Computed values

## Ni4ZnO5 (space group C2/m, No. 12)
r2SCAN+U results
volume: 9.3 Å³ per atom

## TlPS3 (space group Immm, No. 71)
PBE results
volume: 27.6 Å³ per atom
experimental value: volume 24.65 Å³/atom (diffraction)

## LiH5TeO6 (space group P1, No. 1)
PBE results
volume: 9.5 Å³ per atom

## ordered CoSBr0.5Cl0.5 (space group Pmm2, No. 25)
r2SCAN+rVV10 results
volume: 18.6 Å³ per atom

## Os2MgO6 (space group P42/mnm, No. 136)
r2SCAN results
volume: 10.8 Å³ per atom

## OsWB (space group C2/m, No. 12)
r2SCAN results
volume: 11.8 Å³ per atom

## Au3LiNa4O4 (space group Fmm2, No. 42)
r2SCAN results
volume: 16.4 Å³ per atom

## Be2MgN2 (space group P-3m1, No. 164)
r2SCAN results
volume: 7.6 Å³ per atom
experimental value: volume 7.70 Å³/atom (diffraction)

## rubidium silicofluoride (space group Fm-3m, No. 225)
r2SCAN results
volume: 16.5 Å³ per atom

## TiIr (space group P4/mmm)
PBE results
volume: 15.1 Å³ per atom
experimental value: volume 15.21 Å³/atom (diffraction)

## chalcopyrite cadmium silicon diarsenide (space group I-42d, No. 122)
r2SCAN results
volume: 23.9 Å³ per atom

## Ba3(BO3)As (space group P63/mmc)
PBE results
volume: 23.4 Å³ per atom
experimental value: volume 22.50 Å³/atom (diffraction)

## LuMnRh2 (space group Fm-3m)
r2SCAN results
volume: 16.2 Å³ per atom

## FeYC2 (space group Amm2, No. 38)
r2SCAN results
volume: 12.4 Å³ per atom

## LiEuMgF5 (space group Amm2)
r2SCAN results
volume: 11.4 Å³ per atom

## orthorhombic thulium chromite
PBE results
volume: 10.8 Å³ per atom

## MnO (space group Cmmm)
r2SCAN+U results
volume: 12.3 Å³ per atom
experimental value: MnO (Fm-3m): volume 10.97 Å³/atom (diffraction)

## RhBO3 (space group R-3c, No. 167)
PBE results
volume: 9.2 Å³ per atom

## rocksalt ZrSe
r2SCAN+rVV10 results
volume: 20.3 Å³ per atom

## U4Pd7Ga6 (space group Im-3m)
PBE results
volume: 18.9 Å³ per atom

## Mn7CuO12 (space group P1, No. 1)
r2SCAN results
volume: 9.9 Å³ per atom

## TaMnBa2O6 (space group I4/mmm, No. 139)
PBE results
volume: 13.8 Å³ per atom

## FeTi4B6 (space group Cmmm, No. 65)
r2SCAN results
volume: 9.4 Å³ per atom

## FeCsF3 (space group C2/c, No. 15)
r2SCAN+U results
volume: 18.4 Å³ per atom
experimental value: FeCsF3 (P63/mmc): volume 16.31 Å³/atom (diffraction)